Calculated properties

1. HfMoN$_2$ [P$\bar{6}$m2], neutral interstitial oxygen atom (O$_\text{i}$), 36 atoms per supercell: SCAN density of states within about 0.4 eV of the Fermi level 0.410 states/eV per atom
2. Pb$_4$Sb [P$\bar{1}$]: GGA-PBE density of states within about 0.4 eV of the Fermi level 0.567 states/eV per atom
3. Sc [Fm$\bar{3}$m]: GGA-PBEsol density of states within about 0.4 eV of the Fermi level 1.787 states/eV per atom, shear modulus (Hill average) 24.86 GPa, Young's modulus (Hill average) 64.69 GPa, elastic constant C11 74.10 GPa, elastic constant C12 44.30 GPa, elastic constant C44 35.02 GPa; vs measured: Sc (P63/mmc): shear modulus = 29.1 GPa (CRC handbook value), Young's modulus = 77.6 GPa (single crystal, Hill average of measured single-crystal constants)
4. Li2GaPTe [P4/mmm], Ge substituting for P, 1 in 5: PW91 (remark: doubtful) density of states within about 0.4 eV of the Fermi level 0.238 states/eV per atom
5. Co4Cu3 [P3m1], Ni substituting for Co (site 8 of 8), 4.17% Ni: GGA-PBEsol density of states within about 0.4 eV of the Fermi level 0.793 states/eV per atom, spin polarisation near the Fermi level -49.72 %, net spin moment of the cell 36.54 μB, largest spin moment on one atom 1.632 μB
6. A15 Mo$_3$Os [Pm$\bar{3}$n], silver on the osmium site (Ag$_\text{Os}$), 1 out of 8: GGA-PBEsol density of states within about 0.4 eV of the Fermi level 0.957 states/eV per atom
7. fluorite-type PtAl2 [Fm-3m]: r²SCAN (remark: doubtful) density of states within about 0.4 eV of the Fermi level 0.323 states/eV per atom
8. W$_3$Ge$_2$Si$_4$ [C2/m]: GGA-PBEsol density of states within about 0.4 eV of the Fermi level 0.188 states/eV per atom
9. TiSn$_2$Se$_6$ [R$\bar{3}$], neutral vacant selenium site (Va$_\text{Se}$), 36 atoms per supercell: optB88-vdW density of states within about 0.4 eV of the Fermi level 0.379 states/eV per atom
10. WTiSe$_2$Te$_2$ [P$\bar{6}$m2], iodine on the tellurium site (I$_\text{Te}$), 1 out of 8: rev-vdW-DF2 density of states within about 0.4 eV of the Fermi level 0.286 states/eV per atom
11. PtInAl [F$\bar{4}$3m]: vdW-DF-cx (remark: doubtful) density of states within about 0.4 eV of the Fermi level 0.425 states/eV per atom
12. ZrTiN$_2$ [Cmmm], neutral vacant titanium site (Va$_\text{Ti}$) (site 2 of 2), 32 atoms per supercell: r²SCAN density of states within about 0.4 eV of the Fermi level 0.344 states/eV per atom